crystal & space group & system & method & remark & result & experimental value \\
\hline
Zn$_3$S$_2$Te & P3m1 & - & r²SCAN & doubtful: it includes the strain energy of another functional's geometry & energy of formation -0.77 eV per atom & - \\
Ni$_3$Fe & Pmmn & - & GGA-PBEsol & - & energy of formation -0.07 eV per atom & - \\
MgZn$_3$O$_4$ & Cc & - & r²SCAN & - & lattice constant a 10.38 Å; lattice constant b 6.490 Å; lattice constant c 5.632 Å; density 4.981 g/cm³; mean distance to the nearest neighbour 1.968 Å; β of the conventional cell 90.01 ° & - \\
Tl4Ga4SSe7 & P3m1 & at 2 GPa & rev-vdW-DF2 & - & volume 25.8 Å³ per atom & - \\
LaTiY2O6 & P3m1 & - & SevenNet-l3i5 (machine-learned potential) & - & energy of formation -3.17 eV per atom & - \\
GeSn$_5$N$_8$ & I$\bar{4}$ & - & PET-OMat-S (machine-learned potential) & - & shear modulus (Hill average) 44.87 GPa; Young's modulus (Hill average) 115.6 GPa; elastic constant C11 116.8 GPa; elastic constant C12 85.55 GPa; elastic constant C13 73.20 GPa; elastic constant C33 121.4 GPa & - \\
SnPbSeTe & P2$_1$/m & (100) in-plane biaxial strain of +2.4% & PET-OMAD-S (machine-learned potential) & - & energy relative to the unstrained cell 7.705 meV/atom; mean in-plane stress, positive in tension 1.537 GPa & - \\
Ba2OsAlSe6 & Fm-3m & - & MACE-MPA-0 (machine-learned potential) & without LO-TO splitting & top optical phonon 203 cm⁻¹ & - \\
Ga$_3$AlAs$_3$Sb & Pmm2 & - & HSE06+D3(BJ)-ATM & - & computed band gap 1.33 eV & - \\
NiCuAl & I4mm & (100) in-plane biaxial strain of -1% & LDA (VWN) & - & density of states within about 0.2 eV of the Fermi level 0.442 states/eV per atom; mean Fermi velocity 6.679 10⁵ m/s & - \\
Cd$_2$Hg$_3$Se$_3$Te$_2$ & R3m & - & Stillinger-Weber (force field) & - & volume 30.2 Å³ per atom & - \\
Sn$_3$CuO$_4$ & P4mm & - & MACE-MPA-0 (machine-learned potential) & doubtful: it includes the strain energy of another functional's geometry & energy of formation -1.19 eV per atom & - \\
GaVO4 & Cmmm & - & GGA-PBEsol & without LO-TO splitting & top optical phonon 794 cm⁻¹ & - \\
Ta$_4$Nb$_3$C$_7$ & R3m & (0001) in-plane biaxial strain of +2% & GGA-PBEsol & - & lattice constant a 3.207 Å; lattice constant c 53.11 Å; density 11.45 g/cm³; mean distance to the nearest neighbour 2.237 Å; shortest distance from Ta to its first shell of neighbours 2.230 Å; longest distance from Ta to its first shell of neighbours 2.245 Å & - \\
Ga5ScN6 & P3m1 & - & PET-OMAD-S+D3(BJ) (machine-learned potential) & - & energy of formation -0.84 eV per atom & - \\
cubic HfO2 & Fm-3m & - & HSE06+SOC & - & computed smallest direct gap 5.480 eV & HfO2 (monoclinic, P21/c): smallest direct gap = 5.61 eV (powder, 300 K, diffuse reflectance) \\